Hf2ZrB4 (Immm) / r²SCAN / cell volume per atom: 11.8 Å³/atom
CeVO4 (I41/amd) / r²SCAN+U / cell volume per atom: 14.7 Å³/atom [expt.: volume 14.62 Å³/atom (diffraction)]
molybdenum trioxide (MoO3) (Ama2, No. 40) / r²SCAN+U / cell volume per atom: 13.0 Å³/atom [expt.: MoO3 (Pnma): volume 12.69 Å³/atom (diffraction)]
Tl5SrTiNbSe8 (Pc, No. 7) / r²SCAN+rVV10 / cell volume per atom: 30.5 Å³/atom